* NbSeTe (#156), -3.6% biaxial strain parallel to (0001): PBE+D3(BJ) lattice constant a 3.395 Å, lattice constant c 26.48 Å, density 7.524 g/cm³, mean distance to the nearest neighbour 2.659 Å, shortest distance from Se to its first shell of neighbours 2.573 Å, longest distance from Se to its first shell of neighbours 2.596 Å
* sodium ferrite (#166), without spin polarization: rev-vdW-DF2 (remark: doubtful: it includes the strain energy of another functional's geometry) energy relative to the ferromagnetic start 185.3 meV per Fe atom
* Hf₂Fe₃Si (#194): PBE energy of formation -0.58 eV/atom
* Cd₆Se₃TeS₂ (#3): r2SCAN volume 25.4 Å³/atom
* silicon carbide (#187): PW91 calculated band gap 0.00 eV; vs measured: SiC (phase not stated): band gap 2.3 eV (298 K, one of two polymorphs)
* Pd3Au5 (I4/mmm): EAM (force field) volume 16.1 Å³/atom
* InAlN₂ (#8), +1.2% biaxial strain parallel to (100): PBEsol volume 13.0 Å³/atom
* 1T-PtSe2 (P-3m1), +1% biaxial strain in the (0001) plane: vdW-DF-cx volume 20.8 Å³/atom; vs measured: unstrained PtSe2 (P-3m1): volume 20.18 Å³/atom (diffraction)
* HfMoGe₂ (#71): PBE energy of formation -0.17 eV/atom
* MgZnO₂ (#166), +1.5% biaxial strain parallel to (0001): PBEsol hole mass (harmonic mean over directions) 1.212 m_e
* MgZn₄O₅ (#12), ε_[001] = +2.25%, uniaxial: r2SCAN longest distance from O to its first shell of neighbours 2.154 Å, mean transverse strain -0.566 %
* Li2SrNb2O7 (Cmcm), +1.5% biaxial strain in the (001) plane: PET-OMat-S (machine-learned potential) volume 12.5 Å³/atom; vs measured: unstrained Li2SrNb2O7 (Cmcm): volume 11.74 Å³/atom (diffraction)